At the HSE06 level, orthorhombic B2PN (space group Amm2) shows a calculated band gap of 0.97 eV.

At the PBE0 level, monoclinic HfPt2Se6 (space group C2/m) shows a calculated band gap of 1.66 eV.

At the SCAN0 level, cubic krypton (space group Fm-3m) shows a calculated band gap of 9.78 eV. Experiment gives Kr (solid) a band gap of 11.6 eV (direct).

At the HSE06+D3 level, skippenite (Bi2Se2Te) (space group R-3m) (+4.5% biaxial strain parallel to (11-20), zero out-of-plane strain) shows a calculated band gap of 1.29 eV. When unstrained Bi2Se2Te (alloy, R-3m) is measured, the band gap is 0.25 eV (ARPES at 10-80 K).

At the r2SCAN+D3(BJ) level, nevskite (BiSe) (space group P-3m1) (+1.5% uniaxial strain along [1-100], other dimensions held) shows a calculated band gap of 0.00 eV.

According to HSE12s, gamma′-TiNi3 has a calculated band gap of 0.00 eV.

According to PBEsol, CaHgGe (space group P4/nmm) has a calculated band gap of 0.00 eV.

According to MN12-SX, monoclinic RbGaP (space group C2/m) has a calculated band gap of 0.80 eV.

According to HISS, weberite-type La3NbO7 (space group Pnma) ((100) plane strained biaxially by +2.4%) has a calculated band gap of 5.23 eV. When unstrained La3NbO7 (phase not stated) is measured, the band gap is 3.9 eV (powder).

At the HSE06 level, Ni9ZnBi2 (space group P4/mmm) (on the lattice of Ni9ZnSb2) shows a calculated band gap of 0.00 eV.

At the r2SCAN+rVV10+SOC level, Y2RuZnC (space group P4/mmm) shows a calculated band gap of 0.00 eV.

According to PBEsol, Ti4RuCo4Ni (space group P4/mmm) (+1.5% biaxial strain in the (001) plane, other dimensions held) has a calculated band gap of 0.00 eV.

At the PBEsol level, Cr3Si-type triniobium aluminide (-1.5% strain along [001], no Poisson relaxation) shows a calculated band gap of 0.00 eV. When unstrained Nb3Al (Pm-3n) is measured, the band gap is 0 eV (a metal, no gap).

According to r2SCAN+D3(BJ), C6H4BrNO (space group P21/c) (at 6 GPa) has a calculated band gap of 2.63 eV.

According to LDA, tetragonal Nb3Te2 (space group I4/mmm) (+1.5% uniaxial strain parallel to [110]) has a calculated band gap of 0.00 eV.

At the mBJ level, orthorhombic C8O4Te2 (space group Pnnm) ((001) plane strained biaxially by +2%) shows a calculated band gap of 1.73 eV.